{"formula": "Zr2NbCo6Sn3 intermetallic", "sg": "Immm", "xc": "r²SCAN+rVV10", "cell volume per atom [Å3/atom]": 15.0}
{"formula": "GeO2 (germanium(IV) oxide)", "sg": "Ibam", "xc": "r²SCAN+D3(BJ)", "remark": "without LO-TO splitting", "ω_max(Γ) [cm^-1]": 1059, "observed": "GeO2 (rutile-type, P42/mnm): highest zone-centre phonon = 873 cm⁻¹ (300 K, micro-Raman spectroscopy)"}
{"formula": "Sn2STeSe2", "sg": "Cm", "xc": "HSE06+D3(BJ)", "formation enthalpy [eV atom⁻¹]": -0.27}
{"formula": "Heusler SnPd2Sc", "case": "+2% uniaxial strain along [001]", "xc": "r2SCAN meta-GGA", "resistivity ρ at 300 K [μΩ·cm]": 48.5, "observed": "unstrained SnPd2Sc (Fm-3m): resistivity = 86.38 μΩ cm (polycrystal, 300 K, ac van der Pauw four-probe)"}